PET-OMAD-S (machine-learned potential) predicts that KLiTe (space group P4/nmm) (+3% biaxial strain in the (001) plane) has a volume of 30.0 Å3/atom. Experimentally, unstrained KLiTe (P4/nmm) has a volume of 30.12 Å³/atom (diffraction).

r2SCANh gives rhombohedral In₂Ga₃NAs₄ (space group R3m) a theoretical VBM–CBM gap of 0.28 eV.

rev-vdW-DF2 predicts that tetragonal Hf₂ZrNbO₈ (space group P4̄m2) (remark: doubtful) has an average DOS within approximately ±0.4 eV of the Fermi level of 0.260 states/eV per atom.

DFT (r2SCAN) predicts that monoclinic Mg₂NiNb₂O₈ (space group C2/c) has a net magnetization of 0.15 μB per atom.

HSE06+D3(BJ) predicts that tetragonal HfZrO₄ (space group P4̄m2) ((001) in-plane biaxial strain of +2.4%, no out-of-plane cell relaxation) has a theoretical VBM–CBM gap of 5.59 eV.

DFT (PBE) gives orthorhombic Mg₃Zn₂S₅ (space group Immm) (remark: doubtful) an effective mass of electrons of 0.34 m_e.

DFT (PBE) gives hexagonal Er₃CoGaS₇ (space group P6₃) a formation energy of -1.74 eV atom⁻¹.

DFT (r2SCAN) predicts that trigonal Pb₂GeSn (space group P3m1) has an average DOS within approximately ±0.2 eV of the Fermi level of 0.556 states/eV per atom.